Computed values

trigonal Te (P3121); r2SCAN; calculated E_g 0.54 eV; vs lab value: band gap 0.33 eV (298 K)
Li2GeO3 (Cmc21); revPBE+D3; electronic contribution to the dielectric constant 3.04
hcp Gd (P63/mmc); AM05; volume per atom 31.2 Å^3/atom; vs lab value: volume 33.10 Å³/atom (diffraction)
marshite (CuI); PBE0; zone-centre transverse optical phonon frequency 123 cm-1; vs lab value: zone-centre TO phonon 133 cm⁻¹ (zincblende, 40 K)